Al3 Ca4 Si1 (Pmm2), zinc on the silicon site (ZnSi), substitution level 1/4 by LDA -> density of states within about 0.4 eV of the Fermi level 0.626 states/eV per atom
N2 S1 Zr3 (P63/mmc), neutral interstitial nitrogen (N_i), 48 atoms per supercell by r²SCAN -> density of states within about 0.4 eV of the Fermi level 0.322 states/eV per atom
Al3 Ga4 P7 (Imm2), indium on the gallium site (InGa) (site 2 of 2), substitution level 1/8 by GGA-PBEsol -> computed widest gap near the Fermi level 1.439 eV, computed gap between filled and empty levels 1.439 eV
B9 Pb1 Ru8 (R3m), near pair by HSE -> density of states within about 0.4 eV of the Fermi level 0.206 states/eV per atom
Bi1 Cs2 La1 Se4 (P2/m), germanium on the bismuth site (GeBi), substitution level 1/4 by r²SCAN -> computed widest gap near the Fermi level 1.421 eV, computed gap between filled and empty levels 0.181 eV
ZrNbGa (P4/nmm), (100) surface, 5.7 Å film by GAM -> computed band gap 0.00 eV
Ag3 Co1 Cu2 (P3m1) by r²SCAN -> formation energy 0.21 eV per atom
wolframite-type NiWO4 by HLE16 (remark: not the ground state) -> largest spin moment on one atom 1.520 μB; vs measured: ordered moment 2.25 μB (single crystal, for Ni, single-crystal neutron diffraction)
(10-10)-oriented Br1 Cl2 Cs3 surface (P-3m1), slab thickness = 12.8 Å by PBEsol+D3(BJ) -> surface energy 0.47 J/m²
(001)-oriented As1 Co1 Te1 surface (P213), slab thickness = 5.9 Å by SCAN+rVV10 -> electron affinity 4.58 eV
Ga3 Y5 (C2/m) by HSE -> density of states within about 0.4 eV of the Fermi level 0.600 states/eV per atom
Au1 Ca6 Zn5 (C2/m) by HSE12s -> density of states within about 0.4 eV of the Fermi level 0.560 states/eV per atom
(11-20)-oriented C1 Ta1 Ti1 Zn1 surface (R3m), slab thickness = 7.7 Å by HISS+SOC -> density of states within about 0.2 eV of the Fermi level 0.394 states/eV per atom
(10-10)-oriented Al4 Cu1 Ni1 surface (P-3m1), slab thickness = 9.8 Å by r²SCAN -> mean distance to the nearest neighbour 2.432 Å, distance between the film's outermost nuclei 8.998 Å, shortest distance between two atoms 2.347 Å
(101)-oriented Au3 Mg2 Ti1 surface (P4/mmm), slab thickness = 9.1 Å by r²SCAN -> mean distance to the nearest neighbour 2.755 Å, distance between the film's outermost nuclei 7.984 Å, shortest distance between two atoms 2.731 Å
Ru1 Sc2 Sn1, (110)-oriented film, ~9 Å thick, indexed on the ordered crystal's axes, outermost Ru replaced by Rh by r2SCAN-L -> density of states within about 0.2 eV of the Fermi level 0.741 states/eV per atom
Cu1 Ir1 Sc2 (P4/mmm), neutral vacant iridium site (VIr), 32 atoms per supercell by HSE -> density of states within about 0.4 eV of the Fermi level 0.483 states/eV per atom
Au2 Pd7 Ta3 (I4/mmm), neutral vacant tantalum site (VTa) (next to 12 Pd), 24-atom cell, μ_i = μ_i(pure element) by BEEF-vdW (remark: doubtful: it includes the strain energy of another functional's geometry) -> formation energy 2.65 eV
ZrTiGe2O8 (Cm), neutral O vacancy (site 8 of 8), 36-atom cell by GGA-PBEsol -> mean outward shift of the defect site's first shell of neighbours 0.039 Å, largest shift of a host atom 0.174 Å
Ca1 Mg1 O8 Sc4 (R3m), barium on the calcium site (BaCa), substitution level 1/4 by HSE -> substitution energy 3.27 eV
Ni3 Ru1 Y4 (P4/mmm), neutral ruthenium-on-nickel antisite defect (RuNi) (site 1 of 2), 32 atoms per supercell by r²SCAN -> mean outward shift of the defect site's first shell of neighbours 0.005 Å, largest shift of a host atom 0.040 Å
Mg3 O8 V2 (Cmce), tungsten on the vanadium site (W_V), substitution level 1/4 by LDA+U -> net spin moment of the cell 1 μB, largest spin moment on one atom 0.931 μB
Co1 Pd2 Sc4 Zn1 (R-3m) by GGA-PBEsol -> formation energy -0.62 eV per atom
YbVO4 (I41/amd), (100) surface, 10.5 Å film by SOGGA (remark: 4f levels left out; 4f moments left out) -> computed smallest direct gap 2.870 eV; vs measured: bulk YbVO4 (I41/amd): band gap 3.79 eV (optical absorption)
(100)-oriented GdAlO3 perovskite surface (Pnma), slab thickness = 5.3 Å by r²SCAN -> surface energy 1.54 J/m²
Zn4P6N12O (I-43m), Ge substituting for P, 1 in 12 by HSE -> computed widest gap near the Fermi level 4.061 eV, computed gap between filled and empty levels 0.000 eV, net spin moment of the cell 1 μB, largest spin moment on one atom 0.099 μB
(001)-oriented Mo1 O6 Sc2 surface (P42/mnm), slab thickness = 9.3 Å by GGA-PBEsol -> surface energy 1.27 J/m²
(110)-oriented Ag1 Al1 Cu1 Ti1 surface (P4mm), slab thickness = 6.0 Å by r²SCAN -> work function 4.22 eV
(110)-oriented Ba2 Ca1 Sr1 surface (P4mm), slab thickness = 10.1 Å by WC -> density of states within about 0.2 eV of the Fermi level 0.854 states/eV per atom
Co3PtCu3 (R3m) by GGA-PBEsol -> formation energy 0.14 eV per atom
Ta3 W13 (Amm2) by GGA-PBEsol -> density of states within about 0.4 eV of the Fermi level 0.398 states/eV per atom
Al5 As6 Ga3 Sb2 (Cm), silicon on the antimony site (SiSb) (next to 3 Al and 1 Ga), substitution level 1/6 by GAM (remark: doubtful: it includes the strain energy of another functional's geometry) -> substitution energy 0.57 eV